Calculations on GeSi₅ (space group #12) (-1.5% [010] uniaxial strain) with r2SCAN0 yield a calculated direct gap Eg,dir of 1.816 eV.

With LDA (VWN), we obtain for ZrPtS₄ (space group #10) (under biaxial strain of -1% in the (100) plane) a calculated direct gap Eg,dir of 0.676 eV.

With mBJ, we obtain for Pb4SSeTe2 (space group R3m) (+3% biaxial strain in the (0001) plane) a calculated direct gap Eg,dir of 0.873 eV.

With GW (G0W0 from PBE), we obtain for rocksalt sodium fluoride ([001], [110] shear strain component = +3%) a calculated direct gap Eg,dir of 10.24 eV. In experiments on unstrained NaF (Fm-3m), the band gap is 11.5 eV.

Calculations on In₅PS₄Cl₂ (space group #38) with revPBE yield a calculated direct gap Eg,dir of 1.092 eV.

With HSE06@PBE, we obtain for gamma-Y2Si2O7 (space group P21/c) a calculated direct gap Eg,dir of 6.881 eV.

With HSE06@PBE, we obtain for a two-dimensional structure of WMoSe₄ a calculated direct gap Eg,dir of 2.084 eV.

Calculations on ScIn₂GaO₆ (space group #146) with GW (G0W0 from PBE) yield a calculated direct gap Eg,dir of 3.628 eV.

With HSE06@PBE, we obtain for zinc-blende MgSe (space group F-43m) a calculated direct gap Eg,dir of 3.437 eV. Measurements on it find a band gap of 4.05 eV (zinc blende, 300 K).

Calculations on Ga₄PAs₂Sb (space group #38) (with the lattice vectors of In₄PAs₂Sb) with r2SCANh (remark: doubtful: the step to a band edge, which was taken from another method's bands, may not hold here) yield a calculated direct gap Eg,dir of 0.360 eV.

With GGA-PBE, we obtain for pyrochlore yttrium pyrogermanate (+2.4% [111] uniaxial strain, lateral dimensions fixed) a calculated direct gap Eg,dir of 2.913 eV.

With PBE+D3(BJ), we obtain for rocksalt rubidium chloride a calculated direct gap Eg,dir of 4.928 eV. As measured, it has a band gap of 8.2 eV (rocksalt, 80 K, direct, Γ15(3/2)-Γ1 interband threshold, optical absorption).